DFT results

PBE run on cubic CaRuO3 (Pm-3m), at 2.5 GPa finished: average DOS within approximately ±0.2 eV of the Fermi level = 0.473 states/eV per atom, spin polarization around the Fermi energy = 1.43 %, largest local magnetic moment (spin contribution) = 1.177 Bohr magnetons
r2SCAN run on rhombohedral Ni-Fe compound Ni₃Fe (#166) finished: average DOS within approximately ±0.2 eV of the Fermi level = 0.915 states/eV per atom, Fermi velocity averaged over the Fermi surface = 3.496 10⁵ m/s, spin polarization around the Fermi energy = -70.14 %, largest local magnetic moment (spin contribution) = 2.801 Bohr magnetons; vs expt.: Ni3Fe (Cu3Au type, Pm-3m): ordered moment 2.97 μB (for Fe, ordered, neutron diffraction)
LAK run on tetragonal ordered Sn₀.₃Si₀.₇ (#119) finished: average DOS within approximately ±0.2 eV of the Fermi level = 0.084 states/eV per atom
rSCAN run on TaSnS₃Se, two-dimensional structure, in-plane strain: +1%, biaxial finished: average DOS within approximately ±0.2 eV of the Fermi level = 0.354 states/eV per atom
PBE run on tetragonal strontium manganese cobalt oxide (Sr₂MnCoO₆) (#123) finished: average DOS within approximately ±0.2 eV of the Fermi level = 0.586 states/eV per atom, spin polarization around the Fermi energy = 7.77 %, largest local magnetic moment (spin contribution) = 2.325 Bohr magnetons
PW91 run on hexagonal hafnium silicide (HfSi₂) (#181) finished: average DOS within approximately ±0.2 eV of the Fermi level = 0.362 states/eV per atom
LDA run on Pt2Al (P63/mmc) finished: average DOS within approximately ±0.2 eV of the Fermi level = 0.337 states/eV per atom
PBE run on tetragonal lanthanum palladium indium oxide (LaPdInO₄) (#107), at a pressure of 8 GPa (remark: doubtful) finished: average DOS within approximately ±0.2 eV of the Fermi level = 0.090 states/eV per atom
PBE run on tetragonal strontium molybdenum chromium oxide (Sr₂MoCrO₆) (#123), biaxially strained by -1% in the (001) plane (remark: not the ground state) finished: average DOS within approximately ±0.2 eV of the Fermi level = 0.349 states/eV per atom, spin polarization around the Fermi energy = 41.84 %, largest local magnetic moment (spin contribution) = 2.225 Bohr magnetons
LDA run on LiVNBr (P-6m2), on the lattice of LiVNCl finished: average DOS within approximately ±0.2 eV of the Fermi level = 0.507 states/eV per atom, spin polarization around the Fermi energy = -14.48 %, largest local magnetic moment (spin contribution) = 0.674 Bohr magnetons
LAK run on hexagonal manganese rhodium arsenide (MnRhAs) (#189) finished: average DOS within approximately ±0.2 eV of the Fermi level = 0.577 states/eV per atom, spin polarization around the Fermi energy = -28.13 %, largest local magnetic moment (spin contribution) = 4.010 Bohr magnetons; vs expt.: ordered moment 3.55 μB (hexagonal Fe2P-type, for Mn, 6 K, neutron diffraction)
LDA run on rhombohedral CoNiGe₂Si₂ (#166), under +1.12% shear between [1-100] and [0001] finished: average DOS within approximately ±0.2 eV of the Fermi level = 0.203 states/eV per atom, energy relative to the unstrained structure = 0.294 meV per atom, tangential stress = 0.632 GPa
LDA run on orthorhombic NbMoTiVSi₄ (#25), biaxially strained by -1.2% in the (010) plane finished: average DOS within approximately ±0.2 eV of the Fermi level = 0.514 states/eV per atom, energy relative to the unstrained structure = 2.909 meV per atom, mean in-plane stress (negative in compression) = -2.853 GPa
PBEsol run on GaTa (P63/mmc) (remark: doubtful) finished: average DOS within approximately ±0.2 eV of the Fermi level = 0.249 states/eV per atom
PBEsol run on tetrataenite (NiFe) finished: average DOS within approximately ±0.2 eV of the Fermi level = 0.621 states/eV per atom, Fermi velocity averaged over the Fermi surface = 4.495 10⁵ m/s, spin polarization around the Fermi energy = -34.97 %, largest local magnetic moment (spin contribution) = 2.562 Bohr magnetons; vs expt.: Fe0.5Ni0.5 (alloy, Fm-3m): ordered moment 2.54 μB (single crystal, for Fe, 300 K, disordered, neutron scattering)
r2SCAN+rVV10 run on RhCo3Pt (R3m) finished: average DOS within approximately ±0.2 eV of the Fermi level = 0.861 states/eV per atom, spin polarization around the Fermi energy = -55.87 %, largest local magnetic moment (spin contribution) = 2.051 Bohr magnetons
PBEsol run on cubic Hf-Co compound HfCo₂ (#227) finished: average DOS within approximately ±0.2 eV of the Fermi level = 1.342 states/eV per atom, spin polarization around the Fermi energy = -7.00 %, largest local magnetic moment (spin contribution) = 0.366 Bohr magnetons
PBE run on TaNb3C4 (Pmmm), -1.5% uniaxial strain along [001] finished: average DOS within approximately ±0.2 eV of the Fermi level = 0.351 states/eV per atom
LDA run on monoclinic zirconium tungsten titanium silicide (Zr₂WTiSi₄) (#6) finished: average DOS within approximately ±0.2 eV of the Fermi level = 0.524 states/eV per atom
WC run on trigonal cobalt silicide (CoSi₂) (#164), at a pressure of 4 GPa finished: average DOS within approximately ±0.2 eV of the Fermi level = 0.517 states/eV per atom, Fermi velocity averaged over the Fermi surface = 4.549 10⁵ m/s
LDA run on trigonal calcium manganese telluride (CaMn₂Te₃) (#164) (remark: not the ground state) finished: average DOS within approximately ±0.2 eV of the Fermi level = 0.603 states/eV per atom, spin polarization around the Fermi energy = 8.89 %, largest local magnetic moment (spin contribution) = 4.037 Bohr magnetons
r2SCAN run on RuTiSn (P63/mmc) finished: average DOS within approximately ±0.2 eV of the Fermi level = 0.627 states/eV per atom
r2SCAN+D3(BJ) run on tetragonal Ag-In compound AgIn₂ (#139) finished: average DOS within approximately ±0.2 eV of the Fermi level = 0.343 states/eV per atom, Fermi velocity averaged over the Fermi surface = 12.92 10⁵ m/s
PBEsol run on cubic Zr-Zn compound ZrZn₂ (#227), same cell size and shape as ZrFe₂ finished: average DOS within approximately ±0.2 eV of the Fermi level = 1.125 states/eV per atom
PBE run on trigonal scandium vanadium nitride (Sc₂VN₃) (#164), +1.2% strain applied along the [11-20] axis finished: average DOS within approximately ±0.2 eV of the Fermi level = 0.275 states/eV per atom
PBEsol run on trigonal Au-Ag-Cu-Al compound Au₃Ag₂Cu₂Al₂ (#156), at a pressure of 3 GPa finished: average DOS within approximately ±0.2 eV of the Fermi level = 0.276 states/eV per atom
LAK run on Ni3AgIn6 (P3m1), -3.6% biaxial strain in the (11-20) plane, other dimensions held finished: average DOS within approximately ±0.2 eV of the Fermi level = 0.226 states/eV per atom
PBE run on TiNbCo6 (P4/mmm) finished: average DOS within approximately ±0.2 eV of the Fermi level = 1.120 states/eV per atom, spin polarization around the Fermi energy = -59.21 %, largest local magnetic moment (spin contribution) = 1.054 Bohr magnetons
PBEsol run on tetragonal V₆Zn₂CSe (#123), same cell size and shape as Mn₆Zn₂CSe finished: average DOS within approximately ±0.2 eV of the Fermi level = 1.245 states/eV per atom, spin polarization around the Fermi energy = 9.51 %, largest local magnetic moment (spin contribution) = 0.322 Bohr magnetons
PBE run on tetragonal calcium titanium molybdenum oxide (Ca₂TiMoO₆) (#123) finished: average DOS within approximately ±0.2 eV of the Fermi level = 0.254 states/eV per atom
r2SCAN run on hexagonal Cu₆CSe (#187) finished: average DOS within approximately ±0.2 eV of the Fermi level = 0.178 states/eV per atom
PBEsol run on trigonal molybdenum titanium carbide (MoTiC₂) (#164) finished: average DOS within approximately ±0.2 eV of the Fermi level = 0.508 states/eV per atom, Fermi velocity averaged over the Fermi surface = 3.069 10⁵ m/s